Computed values

Compound; Space group; System; Method; Remark; Result; experiment
BaHgPaCl6; #163; -; r2SCAN+rVV10; -; "principal EFG component Vzz at the Hg site 1.57 ×10²¹ V/m²; ηQ(Hg) 0.00"; -
Nb3Pt(110)/trigonal GeO2(10-11) interface; -; -; r2SCAN+rVV10; -; interfacial dipole -0.05 eV; -
Ag3Sc3NpS8; #166; -; r2SCAN; -; energy of formation including the spin-orbit interaction -1.482 eV per atom; -
double perovskite Y2CoRuO6; -; -; r2SCAN; -; "antiferromagnetic ordering temperature 86 K; mean-field estimate of the ordering temperature 166 K; Curie–Weiss temperature -6.5 K; spin-wave bandwidth 64 meV; maximum magnon propagation speed 11 km/s; minimum magnon velocity v_min 4.0 km/s"; -
Co13Rh3; P-6m2; -; r2SCAN + spin-orbit coupling; -; "MCA constant -0.44 MJ/m³; MAE -0.039 meV per magnetic atom"; -
NiPt2; Pnma; -; r2SCAN; -; ηQ(Ni) 0.14; -
α-GeTe; R3m; -; HSEsol; -; bulk modulus B0 42 GPa; bulk modulus 38.7 GPa (rhombohedral, ceramic, 300 K, derived from ultrasonic sound velocities)
BeGeAsP; #24; -; r2SCAN; -; "rms vibrational amplitude of Be in the a direction at 298 K 0.089 angstrom; b-axis RMS displacement of Be at 298 K 0.088 angstrom; √⟨u_c²⟩ of Be at 298 K 0.088 angstrom; rms vibrational amplitude of Ge in the a direction at 298 K 0.075 angstrom; b-axis RMS displacement of Ge at 298 K 0.075 angstrom; √⟨u_c²⟩ of Ge at 298 K 0.074 angstrom"; -
Ta3RuPt2; #51; -; r2SCAN; -; "principal EFG component Vzz at the Pt site 15.6 ×10²¹ V/m²; ηQ(Pt) 0.63"; -
Sr2RhIrSn4; Amm2; 193Ir Mössbauer spectrum; r2SCAN; -; "quadrupole splitting (QS) at the Ir site -1.76 mm/s; principal EFG component Vzz at the Ir site -11.2 ×10²¹ V/m²; ηQ(Ir) 0.30"; -
Pd(100)/1L PbI2 junction; -; -; r2SCAN+rVV10 with HSE06 band edges; "the sheet didn't stay whole; this method failed a lab check: a barrier's change between two contacts, against spectra"; φBn 0.833 eV; -
AgCuGeSe3; #9; -; GW (G0W0 from HSE06); -; calculated bandgap energy 0.52 eV; -
ZrAuZn2; #63; -; r2SCAN; -; "modulus of the gold nuclear quadrupole coupling e²Qq/h 148 MHz; highest Au NQR frequency 78.1 MHz"; -
Rb3UF7; #8; -; r2SCAN+U; -; "rms vibrational amplitude of Rb in the a direction at 298 K 0.144 angstrom; b-axis RMS displacement of Rb at 298 K 0.157 angstrom; √⟨u_c²⟩ of Rb at 298 K 0.160 angstrom; rms vibrational amplitude of U in the a direction at 298 K 0.113 angstrom; b-axis RMS displacement of U at 298 K 0.127 angstrom; √⟨u_c²⟩ of U at 298 K 0.122 angstrom"; -
Ag2HgGeSeS3; Cm; -; r2SCAN; -; "principal EFG component Vzz at the Ge site 1.06 ×10²¹ V/m²; modulus of the germanium nuclear quadrupole coupling e²Qq/h 5.00 MHz; highest Ge NQR frequency 0.816 MHz"; -
Ba6MgIn; I4/mmm; -; r2SCAN; -; "modulus of the indium nuclear quadrupole coupling e²Qq/h 13.2 MHz; highest In NQR frequency 2.20 MHz"; -
BaSn(PO4)2; C2/m; O vacancy, site 4i at 0.31 0 0.88; HSE06; further charges may be stable; "ε(2+/0) − Ev 2.76 eV; Ec − ε(2+/0) 3.18 eV"; -
Hf3Rh2IrGa3; #189; -; r2SCAN; -; "principal EFG component Vzz at the Hf site -7.29 ×10²¹ V/m²; ηQ(Hf) 0.17; modulus of the hafnium nuclear quadrupole coupling e²Qq/h 594 MHz; highest Hf NQR frequency 127 MHz"; -
Sc3Mn2Co7; #166; -; r2SCAN + spin-orbit coupling; -; "orbital moment of Mn for c-axis magnetisation 0.005 Bohr magnetons; orbital moment of Mn for a-axis magnetisation 0.017 Bohr magnetons"; -
Mg2Ir5B2As; #127; -; r2SCAN + spin-orbit coupling; The undoped crystal's own electrons and holes change the coefficient by 10 μV/K or more up to 10²¹ per cm³ at 300 K, up to 10²¹ at 600 K and up to 10²¹ at 900 K, and the second set's often at heavier doping and lower temperature too. Those values, of which some even have their sign reversed, hang on the overlap, and on giving electrons and holes the same relaxation time. r2SCAN can close a real gap; undoped Seebeck coefficient at 900 K in the density-of-states scattering model -9 μV K⁻¹; -
Ba2MgC6O6N6; #148; Mg-site Co, in equilibrium with the host's decomposition products; r2SCAN with HSE06 band edges; -; defect formation energy ΔHD,q (q = +1, EF = EV) -0.34 eV; -
MnCuAu4; #123; -; r2SCAN + spin-orbit coupling; -; "orbital moment of Mn for c-axis magnetisation 0.011 Bohr magnetons; orbital moment of Mn for a-axis magnetisation -0.007 Bohr magnetons"; -
La7OsBr12; #148; -; r2SCAN+rVV10 shifted to the HSE06 gap; -; energy at which direct absorption first reaches 10 per micrometre 0.89 eV; -
YIrB4; #55; recoil-free γ-ray resonance absorption by iridium-193; r2SCAN; -; "quadrupole splitting (QS) at the Ir site 0.23 mm/s; principal EFG component Vzz at the Ir site 1.45 ×10²¹ V/m²; ηQ(Ir) 0.53"; -
C17H13FO4S; #2; -; r2SCAN+rVV10 shifted to the HSE06 gap; -; Abbe number Vd 7.6; -
Sr3Pt2Ga4; #12; -; r2SCAN; -; "principal EFG component Vzz at the Pt site -16.6 ×10²¹ V/m²; ηQ(Pt) 0.63"; -
Cu2HgO4; I41/a; Cu on Hg's site, in equilibrium with the phases into which the crystal would decompose; r2SCAN with HSE06 band edges; -; formation energy (EF = Eg/2) 1.23 eV; -
C30H12F6N2O2S4; #2; -; r2SCAN+rVV10 shifted to the HSE06 gap; -; optical absorption coefficient for vertical transitions at a wavelength of 589 nm 14 per μm; -
YFeCuSi2; #119; -; r2SCAN + spin-orbit coupling; -; "orbital moment μL of Fe with magnetisation parallel to [110] 0.052 Bohr magnetons; orbital moment of Fe for c-axis magnetisation 0.052 Bohr magnetons"; -
Ca2Ir2In3; C2/m; -; r2SCAN; -; "modulus of the iridium nuclear quadrupole coupling e²Qq/h 408 MHz; highest Ir NQR frequency 222 MHz"; -
CeIrGe; #62; recoil-free γ-ray resonance absorption by iridium-193; r2SCAN; -; "quadrupole splitting (QS) at the Ir site 4.35 mm/s; principal EFG component Vzz at the Ir site 28.1 ×10²¹ V/m²; ηQ(Ir) 0.15"; -
ScIrGa; #62; recoil-free γ-ray resonance absorption by iridium-193; r2SCAN; -; "quadrupole splitting (QS) at the Ir site 4.35 mm/s; principal EFG component Vzz at the Ir site 26.8 ×10²¹ V/m²; ηQ(Ir) 0.57"; -